First-principles data

hexagonal IrAl₃ in No. 194 / MN15-L / DOS within ~0.4 eV of EF 0.209 states/eV per atom
orthorhombic cadmium metastannate, tin-site bismuth (Bi_Sn), doped with 25% bismuth / HSE06 hybrid DFT / theoretical widest gap in the density of states around EF 1.226 eV / theoretical energy of the lowest unoccupied state relative to the highest occupied state 0.000 eV [lab value: undoped CdSnO3 (Pnma): band gap 3.0 eV (powder)]